DFT results

Q: What does r²SCAN+U give for CaNiSi₂O₆ in C2/c, no. 15?
A: The volume is 11 Å³/atom.
Experiment gives it a volume of 10.88 Å³/atom (diffraction).

Q: What does r²SCAN give for the (11-20) surface of In2TeSe in R3m?
A: The surface energy is 0.5 J/m2.

Task: estimate the r²SCAN result for Zr₄InGe₇ in I4̄m2, no. 119.
Answer: density 7.32 g/cm³, energy above competing phases 21 meV/atom, cohesive energy 4.95 eV/atom and states at Fermi level 0.23 per eV per atom

Task: estimate the r²SCAN+DMFT at 600 K with a fixed double counting result for Fe3CoB4 in Pm.
Answer: resistivity's change with a tenth of the assumed scattering rate 23 % and paramagnet's electronic thermal conductivity at 600 K by DMFT 9.8 W/(m K)

Task: estimate the HSE result for Al₂MoO₆ in P4₂/mnm, no. 136.
Answer: calculated band gap 2.2 eV

Q: What does r²SCAN give for Tm₂Cr₂C₃ in C2/m, no. 12 (remark: 4f moments left out)?
A: The net moment is 0.0 μB/atom.

Task: estimate the r²SCAN+rVV10 result for CaHfS₃ in Pnma, no. 62.
Answer: density 4.84 g/cm³, energy above competing phases 19 meV/atom and cohesive energy 5.69 eV/atom

Task: estimate the r²SCAN result for Nd2Mn3Cu9As7 in P-6.
Answer: density 7.65 g/cm³, energy above competing phases 32 meV/atom and states at Fermi level 0.08 per eV per atom

Task: estimate the r²SCAN result for the Sc₃Te₂Se₂ (001) surface in C2/m, no. 12.
Answer: work function 4.3 eV

Task: estimate the r²SCAN+U, Reuss's bound at 300 K result for BaCu₃O₄ in Pm3̄n, no. 223.
Answer: Reuss bulk modulus at 300 K by r2SCAN+U 126.6 GPa

Task: estimate the r²SCAN result for Li₂ZnSe₂ in P3m1, no. 156.
Answer: electronic permittivity behind the polarons 5.42 and static permittivity behind the polarons 12.7

Task: estimate the r²SCAN+U result for BaCo2(PO4)2 in P-3.
Answer: largest atomic moment 2.50 μB, magnetisation 0.00 T and lead of parallel spins over the best other order -2 meV per magnetic atom